Computed values

With DFT-PBE, we obtain for rock-salt scandium nitride (#225) (remark: without LO-TO splitting) a highest zone-center phonon frequency of 280 cm⁻¹. As measured, ScN (Fm-3m) has a highest zone-centre phonon of 340.7 cm⁻¹ (film, spectroscopic ellipsometry). Calculations on Al6P2As3Sb (#8) (uniaxially strained by +1.6% along [001]) with DFT-PBE (remark: without LO-TO splitting) yield a highest zone-center phonon frequency of 386 cm⁻¹. With PET-OMat-S (machine-learned potential), we obtain for Pb4SSe3 (#123) (remark: without LO-TO splitting) a highest zone-center phonon frequency of 169 cm⁻¹. With MACE-MPA-0+D3(BJ) (machine-learned potential), we obtain for SiCl3 (C2/m) (+2.25% shear strain between [010] and [100]) (remark: without LO-TO splitting) a highest zone-center phonon frequency of 602 cm⁻¹. Calculations on CSi5N8 (#82) with PET-OMat-S+D3(BJ) (machine-learned potential) (remark: without LO-TO splitting) yield a highest zone-center phonon frequency of 993 cm⁻¹. With Tersoff (force field), we obtain for GeSi3 (P3m1) (-1% biaxial strain in the (10-10) plane) (remark: without LO-TO splitting) a highest zone-center phonon frequency of 529 cm⁻¹. Measurements on Si0.75Ge0.25 (diamond-type random alloy, Fd-3m) find a highest zone-centre phonon of 502 cm⁻¹ (film, 300 K, Raman scattering). Calculations on Pb6S5Se (#187) with PET-MAD-S 1.6 (machine-learned potential) (remark: without LO-TO splitting) yield a highest zone-center phonon frequency of 240 cm⁻¹. Calculations on t-zirconium dioxide (ε = +3% along [001], all other strain components zero) with DFT-PBEsol (remark: without LO-TO splitting) yield a highest zone-center phonon frequency of 634 cm⁻¹. As measured, unstrained ZrO2 (tetragonal, P42/nmc) has a highest zone-centre phonon of 648 cm⁻¹ (powder, Raman spectroscopy).